{"compound": "rhombohedral CdCrS₂", "space_group": "R3m", "system": "at the lattice parameters of CdCrSe₂", "method": "DFT (r2SCAN)", "magnetic moment [μ_B/atom]": 1.00}
{"compound": "hexagonal CrNb₃S₆", "space_group": "P6₃22", "system": "biaxially strained by +1.5% in the (101̄0) plane", "method": "DFT (r2SCAN)", "magnetic moment [μ_B/atom]": 0.30, "experimental value": "unstrained CrNb3S6 (hexagonal Nb3CoS6 type, P6322): saturation moment per atom 0.32 μB (single crystal, 2 K, SQUID magnetometry)"}
{"compound": "orthorhombic Co₃Pd₃In₂Sb₂", "space_group": "Pmm2", "method": "DFT-PBEsol", "magnetic moment [μ_B/atom]": 0.24}
{"compound": "tetragonal PMnO₃", "space_group": "P4mm", "system": "5 GPa", "method": "r2SCAN+rVV10", "magnetic moment [μ_B/atom]": 0.73}
{"compound": "FeBi2Se4", "system": "sheet, +3% biaxial strain in its plane", "method": "revPBE", "magnetic moment [μ_B/atom]": 0.57}
{"compound": "tetragonal V₃C₂F", "space_group": "P4̄m2", "system": "at the lattice parameters of Ti₃C₂F", "method": "DFT (r2SCAN)", "magnetic moment [μ_B/atom]": 0.56}
{"compound": "tetragonal RuCoNi", "space_group": "I4mm", "system": "at the lattice parameters of FeCoNi", "method": "DFT-PBEsol", "magnetic moment [μ_B/atom]": 0.47}
{"compound": "monoclinic ordered Mg₀.₇₅Cd₀.₂₅NiO₂", "space_group": "Pm", "system": "at the lattice parameters of Mg₃CdZn₄O₈", "method": "DFT (r2SCAN)", "magnetic moment [μ_B/atom]": 0.50}
{"compound": "orthorhombic Fe₂PtPd₂Ni₃", "space_group": "Pmm2", "method": "DFT-PBEsol", "magnetic moment [μ_B/atom]": 1.16}
{"compound": "monoclinic Ag₂MnNiO₄", "space_group": "C2/c", "method": "DFT (r2SCAN)", "magnetic moment [μ_B/atom]": 0.31}
{"compound": "orthorhombic TiTaO₄", "space_group": "Cmmm", "method": "DFT (r2SCAN)", "magnetic moment [μ_B/atom]": 0.13}
{"compound": "hcp Co", "space_group": "P6₃/mmc", "method": "DFT-PBEsol", "magnetic moment [μ_B/atom]": 1.58, "experimental value": "saturation moment per atom 1.7 μB (hcp)"}